{"formula": "PdAu2Sn4", "sg": "R-3m", "case": "+3% uniaxial strain parallel to [0001]", "xc": "HISS+SOC", "atomic volume [A^3/atom]": 22.8}
{"formula": "WSi2", "sg": "Fmmm", "xc": "HSE06", "atomic volume [A^3/atom]": 13.4, "lab value": "WSi2 (I4/mmm): volume 13.48 Å³/atom (diffraction)"}